Calculated properties

According to DFT-LDA, BaBi₂ in C2/m (remark: doubtful) has a near-Fermi-level density of states (DOS, window half-width ≈ 0.2 eV) of 0.418 states/eV per atom.
At the DD-RSH-CAM level, C2H6N4Se2 in P21/c (at 4.5 GPa) shows a calculated electronic band gap of 2.48 eV.
At the HSE level, CaHgAs in C2/m shows a volume per atom of 25.8 Å3/atom.
At the r²SCAN+rVV10 level, BaGe₂P₂ in R3̄m (remark: doubtful: it includes the strain energy of another functional's geometry) shows a ΔHf of -0.43 eV/atom.
According to HSE, FeRh2Al3 in P4/mmm has a near-Fermi-level density of states (DOS, window half-width ≈ 0.2 eV) of 0.199 states/eV per atom, a modulus of rigidity (Hill average) of 136.0 GPa, a Hill-averaged Young's modulus of 336.0 GPa, a c11 of 393.3 GPa, a c12 of 117.3 GPa and a c13 of 121.1 GPa.
According to MACE-MPA-0 (machine-learned potential), VMnFeIn in F-43m (remark: without LO-TO splitting) has a highest phonon wavenumber at q = 0 (without LO–TO splitting) of 223 1/cm.
At the GGA-PBEsol level, Hf₂Co₂SiGe₃ in Amm2 shows a near-Fermi-level density of states (DOS, window half-width ≈ 0.2 eV) of 0.450 states/eV per atom.
According to CHGNet 0.3.0 (machine-learned potential), VFe5S8 in Pm (-0.8% biaxial strain in the (001) plane) has a volume per atom of 16.0 Å3/atom.
According to HSEsol, AuZn5 in F-43m has a calculated electronic band gap of 0.00 eV.
According to GGA-PBEsol, Ba₄WSnO₈ in P4/mmm has an optical reflectivity at a wavelength of 589 nm of 8.603 %, a real part of the complex refractive index at 589 nm of 1.818, an optical constant k at λ = 589 nm of 0.123, a real part of the complex refractive index at 193 nm of 2.314 and an optical constant k at λ = 193 nm of 0.833.
At the PET-OMAD-S (machine-learned potential) level, Ga₅Al₃Bi₈ in R3m shows a softest optical mode frequency at q = 0 (negative if unstable) of 15.24 1/cm.
According to HSE06+D3, C₁₀H₁₀Cl₂CdN₆O₂ in P1̄ (+1.2% (001) biaxial strain) has a volume per atom of 11.1 Å3/atom.
At the r²SCAN level, RbKCl₂F₁₂ in R3̄ (+2% (112̄0) biaxial strain) (remark: doubtful) shows a harmonic mean of the directional hole effective masses of 6.328 mₑ.
At the DFT-LDA level, Hf4C2AsS in P-6m2 shows a volume per atom of 14.6 Å3/atom.
At the PBEsol+SOC level, Lu₈AsP₃Sb₄ in I4/mmm shows a near-Fermi-level density of states (DOS, window half-width ≈ 0.4 eV) of 0.136 states/eV per atom.
According to DFT-LDA, MgHg3S4 in R3m has a ΔHf of -0.65 eV/atom.
According to r²SCAN+D3(BJ), Y₃InTe₆ in R3m has a harmonic mean of the directional hole effective masses of 0.607 mₑ.
At the rev-vdW-DF2 level, InGa5Te3Se3 in Cm shows a ΔHf of -0.41 eV/atom.
At the HSEsol level, Fe5Co6Ga in Cmmm shows a near-Fermi-level density of states (DOS, window half-width ≈ 0.4 eV) of 0.134 states/eV per atom, a spin polarization around the Fermi energy of 80.64 % and a maximum local spin moment of 3.235 μB.
According to TPSS, MgB₂GeO₆ in R3̄ (sheared by +3% between the [11̄00] and [0001] axes) (remark: doubtful) has a CBM effective mass of 1.08 mₑ.
At the G0W0+BSE level, SiCl4 in I-43m (at 1.5 GPa) shows an EB of the lowest-lying direct exciton of 2.353 eV, a first bright exciton energy EX of 8.052 eV and a BSE refractive index at 589 nm of 1.634.
At the v2-sregTM level, Ba₂RuFeO₆ in Fm3̄m (+1.5% strain along the [111] axis, no transverse cell relaxation) shows a total magnetic moment per atom of 0.77 μB/atom.
According to r²SCAN+D3(BJ), Ga₄TeSe₃ in Cm has a harmonic mean of the directional hole effective masses of 0.313 mₑ and an energy relative to the Pm ordering of -2.862 meV per atom.
According to PET-OMAD-S (machine-learned potential), Au₃Sn₄ in C2/m has a softest optical mode frequency at q = 0 (negative if unstable) of 19.29 1/cm.
When unstrained BaZn2As2 (Pnma) is measured, the volume is 23.19 Å³/atom (diffraction). According to PET-OMAD-S (machine-learned potential), BaZn₂As₂ in P3̄m1 (-1% (0001) biaxial strain) has a volume per atom of 23.2 Å3/atom.
At the PET-OMAD-S (machine-learned potential) level, wurtzite GaSb in P6₃mc shows a volume per atom of 28.5 Å3/atom.
According to HSE, CsGaTe₂ in Ama2 (sheared by +2.25% between the [100] and [001] axes) has a calculated smallest valence-to-conduction band gap at the same k-point of 2.340 eV, a harmonic mean of the directional hole effective masses of 0.828 mₑ, an energy difference ΔE with respect to the unstrained lattice of -0.010 meV per atom and a shear stress component of -0.004 GPa.
At the DFT-LDA level, YZrTiNi₉ in R3m (+2% (0001) biaxial strain) shows a near-Fermi-level density of states (DOS, window half-width ≈ 0.4 eV) of 1.125 states/eV per atom.
At the HSE level, TiSn3S7Se in R3m shows a ΔHf of -0.61 eV/atom.
According to PET-OMat-S (machine-learned potential), La₁₂CoAuIn₄ in P6̄2m has a c44 of 16.68 GPa, a Poisson's ratio (Hill) of 0.329, a vL (polycrystal) of 2.837 km/s, a transverse elastic wave velocity in the polycrystal of 1.434 km/s and a Debye characteristic temperature from elastic data of 150.9 K.
At the DFT-LDA level, Nb₃Ir₂ in P4/mmm (using the V₃Ir₂ cell parameters) (remark: doubtful) shows a near-Fermi-level density of states (DOS, window half-width ≈ 0.2 eV) of 0.773 states/eV per atom.
At the DFT-LDA level, Ti₂CoAl in I4/mmm (remark: doubtful: it includes the strain energy of another functional's geometry) shows a ΔHf of -0.44 eV/atom.